{"compound": "Mn3Pt12Cu", "space_group": "P4/mmm, #123", "method": "DFT (r2SCAN)", "calculated band gap [eV]": 0.00}
{"compound": "Ag3BiSe4", "space_group": "I-42m", "method": "vdW-DF3-opt2", "remark": "doubtful: it includes the strain energy of another functional's geometry", "formation energy per atom [eV/atom]": -0.02}
{"compound": "C6H4Br2S", "space_group": "P2_1/c, #14", "observed": "volume = 14.62 Å³/atom (173 K, diffraction)", "method": "PET-MAD-S 1.6+D3(BJ) (machine-learned potential)", "atomic volume [A^3/atom]": 14.2}
{"compound": "Li7Mn5O12", "space_group": "P2/m", "system": "-3% biaxial strain in the (100) plane, other dimensions held", "method": "OFR2", "electronic DOS in a window of about ±0.4 eV centered on the Fermi energy [states/eV per atom]": 0.214, "degree of spin polarisation around E_F [%]": -99.87, "largest local spin magnetic moment μ_spin [Bohr magnetons]": 2.296}
{"compound": "ScB4N5", "space_group": "I-4", "method": "DFT (PBEsol)", "remark": "doubtful", "conduction-band effective mass [m₀]": 0.79}
{"compound": "CaNbB4", "space_group": "P6/mmm", "method": "DFT (PBEsol)", "atomic volume [A^3/atom]": 10.3}
{"compound": "Mg2PSb3", "space_group": "Cmc2_1, #36", "method": "PET-MAD-S 1.6 (machine-learned potential)", "formation energy per atom [eV/atom]": -0.09}
{"compound": "WCoNi2Ge2", "space_group": "P4mm, #99", "method": "DFT (PBEsol)", "formation energy per atom [eV/atom]": -0.02}
{"compound": "COTe", "space_group": "R3m, #160", "system": "+1% uniaxial strain along [11-20]", "method": "optB88-vdW", "remark": "doubtful", "conduction-band effective mass [m₀]": 1.02}
{"compound": "BaSn7P10", "space_group": "P1, #1", "method": "hybrid DFT (HSE06)", "calculated band gap [eV]": 1.55}
{"compound": "Fe2Pd3Ni3", "space_group": "Pmmm, #47", "system": "-1% biaxial strain in the (001) plane", "method": "DFT (LDA)", "atomic volume [A^3/atom]": 11.9}
{"compound": "InAl4Sb4As", "space_group": "I-4, #82", "method": "DFT (PBEsol)", "formation energy per atom [eV/atom]": -0.15}
{"compound": "AgHg2GaTe4", "space_group": "I-42m, #121", "system": "-2.25% biaxial strain in the (001) plane, other dimensions held", "method": "hybrid DFT (HSE06)", "calculated band gap [eV]": 0.69}
{"compound": "In2AsP", "space_group": "P4/mmm, #123", "method": "vdW-DF3-opt2", "electronic DOS in a window of about ±0.4 eV centered on the Fermi energy [states/eV per atom]": 0.472}
{"compound": "CaZnO2", "space_group": "Pmmn, #59", "method": "vdW-DF2", "conduction-band effective mass [m₀]": 0.33}
{"compound": "ZrTiN2", "space_group": "P3m1", "method": "DFT (PBEsol)", "formation energy per atom [eV/atom]": -1.91}
{"compound": "LuPt3Ge", "space_group": "P4mm", "method": "MACE-MPA-0 (machine-learned potential)", "Voigt–Reuss–Hill shear modulus [GPa]": 21.63, "E_VRH [GPa]": 59.03, "elastic modulus C11 [GPa]": 128.1, "elastic modulus C12 [GPa]": 68.22, "elastic modulus C13 [GPa]": 40.36, "elastic modulus C33 [GPa]": 108.0}
{"compound": "SrCr2O5", "space_group": "P21/m", "method": "hybrid DFT (HSE06)", "formation energy per atom [eV/atom]": -2.23}
{"compound": "Pt7NiGe4", "space_group": "C2/m, #12", "system": "on the lattice of Co7NiGe4", "method": "optPBE-vdW", "electronic DOS in a window of about ±0.4 eV centered on the Fermi energy [states/eV per atom]": 0.432}
{"compound": "Sr2CuSb", "space_group": "Fm-3m, #225", "method": "DFT (PBEsol)", "formation energy per atom [eV/atom]": -0.53}
{"compound": "RbK5As2", "space_group": "P3m1, #156", "method": "DFT (r2SCAN)", "atomic volume [A^3/atom]": 38.1}
{"compound": "Ti2CrPt9", "space_group": "P4/mmm", "system": "-3% biaxial strain in the (110) plane, other dimensions held", "method": "DFT (r2SCAN)", "electronic DOS in a window of about ±0.4 eV centered on the Fermi energy [states/eV per atom]": 0.587, "degree of spin polarisation around E_F [%]": 38.49, "largest local spin magnetic moment μ_spin [Bohr magnetons]": 3.338}
{"compound": "MgCd3S3Te", "space_group": "P3m1, #156", "system": "on the lattice of MgZn3S3Te", "method": "DFT (r2SCAN)", "calculated min. direct gap [eV]": 0.452}
{"compound": "Cu2CdO4", "space_group": "I4_1/a, #88", "system": "+3% biaxial strain in the (001) plane, other dimensions held", "method": "DFT (r2SCAN)", "calculated min. direct gap [eV]": 0.496}